DFT results

- cubic rubidium fluosilicate (Rb2SiF6) (space group Fm-3m, No. 225), cell parameters taken from Cs2SiF6: r²SCAN computed band gap Eg 7.54 eV
- monoclinic ordered Ni3Te0.5Se3.5 (space group Cm, No. 8): HSE computed band gap Eg 0.00 eV
- rhombohedral ordered GaAs0.8Sb0.2 (space group R-3m, No. 166): MS-B86bl computed band gap Eg 0.00 eV
- tetragonal YCu2Sn2 (space group P4/nmm, No. 129), under biaxial strain of +2% in the (001) plane: r²SCAN computed band gap Eg 0.00 eV
- orthorhombic Ni4TiSi3 (space group Cmm2, No. 35): HSE computed band gap Eg 0.00 eV
- cubic CrMn2Pt (space group Fm-3m, No. 225): LDA (VWN) (remark: doubtful) computed band gap Eg 0.00 eV
- β-BBO (barium borate), uniaxially strained by +2% along [0001], zero transverse strain: HSE computed band gap Eg 6.52 eV [experiment: unstrained BaB2O4 (R3c): band gap 6.2 eV (direct)]
- triclinic C7H3ClN2O2 (space group P-1, No. 2), external pressure of 3 GPa: DSH computed band gap Eg 4.88 eV
- beta-SnSe (space group Cmcm), at 2 GPa: r2SCAN+rVV10 (remark: doubtful: the gap is so narrow that the bands may be crossed or inverted) computed band gap Eg 0.11 eV [experiment: SnSe (B29, Pnma) at ambient pressure: band gap 0.88 eV]
- hexagonal HfRuGe (space group P-62m, No. 189): HSEsol computed band gap Eg 0.00 eV
- Y4Hf3Zr3O18 (space group Cm), at 5 GPa: GW (G₀W₀@r2SCAN) computed band gap Eg 4.47 eV
- zinc-blende ZnSe (space group F-43m), started as zinc blende: PBEsol+SOC computed band gap Eg 1.05 eV [experiment: band gap 2.8 eV (bulk)]
- monoclinic tetrafluorobenzene (C6H2F4) (space group P21/c, No. 14), external pressure of 4 GPa: HSE06+D3(BJ) computed band gap Eg 4.72 eV
- cubic Pt7Cu (space group Fm-3m, No. 225), external pressure of 2.5 GPa: HSE12 computed band gap Eg 0.00 eV
- tetragonal MoNi9As2 (space group P4/mmm, No. 123), under biaxial strain of +2.4% in the (110) plane: GGA-PBEsol computed band gap Eg 0.00 eV
- trigonal MgAl2TiO6 (space group P-3m1, No. 164): GGA-PBEsol (remark: doubtful: the gap is so narrow that the bands may be crossed or inverted) computed band gap Eg 0.04 eV
- orthorhombic iodine(V) fluoride (IF5) (space group Cmc21, No. 36), external pressure of 2 GPa: rev-vdW-DF2 computed band gap Eg 4.04 eV
- triclinic C13H6S12 (space group P-1, No. 2): HSE12 computed band gap Eg 2.25 eV
- orthorhombic CdGePAs (space group I212121, No. 24): r²SCAN computed band gap Eg 0.65 eV
- orthorhombic Pb3SnSeTe2S (space group Pmm2, No. 25), under biaxial strain of +1.6% in the (001) plane: GGA-PBEsol computed band gap Eg 0.00 eV
- trigonal ordered Cd0.375Zn0.625S0.75Te0.25 (space group P3m1, No. 156), (0001) in-plane biaxial strain of +1.6%, no out-of-plane cell relaxation: GGA-PBEsol computed band gap Eg 0.24 eV
- tetragonal Au2PbSb (space group P4/mmm, No. 123), cell parameters taken from Au2SnSb: PBEsol+D3(BJ) computed band gap Eg 0.00 eV
- rhombohedral ZnTiBr6 (space group R-3, No. 148): SCAN0 computed band gap Eg 2.95 eV
- L10 PtMn: HSE computed band gap Eg 0.00 eV [experiment: band gap 0 eV (metallic, no gap)]
- triclinic C8H10INO (space group P-1, No. 2): HSE06+D3 computed band gap Eg 3.08 eV
- LN-type zinc metatitanate, [0001] axis strained uniaxially by +1.2%: GGA-PBEsol computed band gap Eg 2.89 eV [experiment: unstrained ZnTiO3 (R-3): band gap 3.1 eV]
- rhombohedral potassium hexafluoroiridate(V) (KIrF6) (space group R-3m, No. 166): DFT-LDA computed band gap Eg 0.00 eV
- epsilon-trinickel nitride, [1-100] axis strained uniaxially by -0.5%: PBEsol+DMFT computed band gap Eg 0.00 eV
- tetragonal HfTa3Cr4 (space group P4/mmm, No. 123): TPSS computed band gap Eg 0.00 eV
- cubic antiperovskite Ba3SnO, under biaxial strain of -3% in the (001) plane: r²SCAN computed band gap Eg 0.00 eV
- rhombohedral Y6IrO12 (space group R-3, No. 148): HSE computed band gap Eg 2.01 eV
- tetragonal Hf3Nb3Ru4Ir2 (space group P4/mmm, No. 123): HSE computed band gap Eg 0.00 eV